{"formula": "In3P2As", "sg": "No. 44", "case": "(010)-oriented surface, thickness t = 6.4 Å", "xc": "RPBE", "ionization energy [eV]": 4.89}
{"formula": "rutile SnO2", "sg": "P42/mnm", "case": "(110) surface, 10.1 Å film", "xc": "PBEsol", "electron affinity [eV]": 6.53, "experiment": "SnO2 (P42/mnm): electron affinity = 4.8 eV"}
{"formula": "β-H2NiO2", "case": "freestanding sheet, 3 layers thick", "xc": "rev-vdW-DF2", "hole mass (harmonic mean over directions) [m_e]": 1.131, "largest spin moment on one atom [μB]": 1.587}
{"formula": "B1 ZnO", "xc": "HSE06", "calculated smallest direct gap [eV]": 3.861, "experiment": "ZnO (P63mc): band gap = 3.44 eV"}
{"formula": "VO2", "case": "(100)-oriented film, t ≈ 9 Å, outermost O atoms replaced with S", "xc": "PBE+U", "density of states within about 0.2 eV of the Fermi level [states/eV per atom]": 0.208, "spin polarisation near the Fermi level [%]": 53.95, "largest spin moment on one atom [μB]": 1.473}
{"formula": "monoclinic Ga2O3", "case": "(100)-oriented surface, thickness t = 18.2 Å", "xc": "r2SCAN", "electron affinity [eV]": 4.79, "experiment": "electron affinity = 4 eV (single crystal, (100) face, photoemission spectroscopy)"}
{"formula": "alpha-Fe", "xc": "r2SCAN", "density of states within about 0.4 eV of the Fermi level [states/eV per atom]": 0.742, "spin polarisation near the Fermi level [%]": -63.02, "shear modulus (Hill average) [GPa]": 63.31, "Young's modulus (Hill average) [GPa]": 169.7, "elastic constant C11 [GPa]": 222.0, "elastic constant C12 [GPa]": 154.9, "experiment": "shear modulus = 81.6 GPa (293 K, soft), Young's modulus = 207 GPa (ingot iron), C11 = 237 GPa (bcc, 250 K), C12 = 134.6 GPa (α)"}
{"formula": "BVS4", "sg": "No. 82", "case": "(100)-oriented surface, thickness t = 12.6 Å", "xc": "r2SCAN", "work function [eV]": 5.40}
{"formula": "AlInCu", "sg": "No. 69", "case": "(110)-oriented surface, thickness t = 8.8 Å", "xc": "PET-MAD-S 1.6 (machine-learned potential)", "surface energy [J/m2]": 0.76}
{"formula": "Mo2WNbS8", "sg": "No. 156", "case": "V_S^{0} defect (site 5 of 8), 36-site supercell", "xc": "PBE+D3(BJ)", "mean outward shift of the defect site's first shell of neighbours [Å]": 0.006, "largest shift of a host atom [Å]": 0.091}
{"formula": "TiZrHfN3", "sg": "No. 44", "xc": "PBE", "lattice constant a [Å]": 3.169, "lattice constant b [Å]": 4.487, "lattice constant c [Å]": 9.497}
{"formula": "Hg2Cd5SeTe6", "sg": "No. 44", "case": "Sb_Te defect (site 1 of 3), 1/12 substitution", "xc": "PBE", "substitution energy [eV]": 1.39}